Simulation summary

With SevenNet-l3i5+D3(BJ) (machine-learned potential), we obtain for CdHgSe₂ [P4̄m2, no. 115] (-1% biaxial strain in the (001) plane) a volume of 29 Å³/atom.
Calculations on Ni3Ag3Al2 [Pmm2] (+1% biaxial strain in the (001) plane) with DFT-LDA yield a volume of 13 Å³/atom.
Calculations on BaMn₂As₂ [I4/mmm, no. 139] (+0.5% biaxial strain in the (001) plane) with CHGNet 0.3.0 (machine-learned potential) yield a volume of 22 Å³/atom.
With PET-OMat-S (machine-learned potential), we obtain for ZrTi3O8 [C222] a volume of 12 Å³/atom.
With rev-vdW-DF2, we obtain for Ge₂SbAuTe₅ [P3m1, no. 156] a volume of 28 Å³/atom.
With GGA-PBEsol, we obtain for Sn₄C₉Si₃ [P3m1, no. 156] a volume of 13 Å³/atom.
Calculations on cubic CsPbCl3 [Pm-3m] with PBE+D3 yield a volume of 37 Å³/atom. Measurements on CsPbCl3 (Pm-3m) find a volume of 35.22 Å³/atom (diffraction).
With PET-MAD-S 1.6 (machine-learned potential), we obtain for In₂Ga₃Sb₅ [Imm2, no. 44] a volume of 31 Å³/atom.
Calculations on In₃AlN₄ [Pm, no. 6] (-0.75% biaxial strain in the (100) plane) with r²SCAN yield a volume of 14 Å³/atom.
Calculations on 3C-SiC [F4̄3m, no. 216] with GGA-PBEsol yield a volume of 10 Å³/atom. In experiments on it, the volume is 10.35 Å³/atom (diffraction).
With GGA-PBEsol, we obtain for FeVO₄ [Cmmm, no. 65] a volume of 9 Å³/atom. When FeVO4 (Cmcm) is measured, the volume is 11.86 Å³/atom (diffraction).
Calculations on TiVO₄ [Pnc2, no. 30] (-3.6% biaxial strain in the (100) plane) with GGA-PBEsol yield a volume of 9 Å³/atom.
With GGA-PBE, we obtain for In₂Al₂As₃P [Fmm2, no. 42] a volume of 26 Å³/atom.
Calculations on KLaTi₂O₆ [Amm2, no. 38] with GGA-PBEsol yield a volume of 12 Å³/atom.
With r²SCAN, we obtain for YBr3 [Pm-3m] a volume of 43 Å³/atom.
Calculations on Ga2AlN3 [Cm] (-0.75% biaxial strain in the (001) plane) with GGA-PBEsol yield a volume of 11 Å³/atom.
With DFT-LDA, we obtain for Ga₃AlP₄ [P4̄m2, no. 115] a volume of 20 Å³/atom.
With MACE-MPA-0 (machine-learned potential), we obtain for Fe₂Co₂Ni [R3m, no. 160] a volume of 11 Å³/atom.
Calculations on Cs₄TiSnCl₁₂ [P4/mmm, no. 123] with GGA-PBEsol yield a volume of 30 Å³/atom.
With r²SCAN, we obtain for TiMoN2 [P-3m1] (+1% biaxial strain in the (0001) plane) a volume of 10 Å³/atom.
With PET-OMat-S (machine-learned potential), we obtain for Ba2YNbO6 [Fm-3m] a volume of 16 Å³/atom. In experiments on it, the volume is 14.99 Å³/atom (diffraction).
With PET-OMat-S (machine-learned potential), we obtain for LaCoAsO [P4/nmm, no. 129] (at 4 GPa) a volume of 16 Å³/atom.
Calculations on cubic BaTiO3 [Pm-3m] (+2.4% biaxial strain in the (111) plane) with rSCAN yield a volume of 13 Å³/atom. Experimentally, unstrained BaTiO3 (Pm-3m) has a volume of 12.86 Å³/atom (diffraction).
With MACE-MPA-0 (machine-learned potential), we obtain for TaNbP₂ [Imm2, no. 44] (+1% uniaxial strain along [010]) a volume of 16 Å³/atom.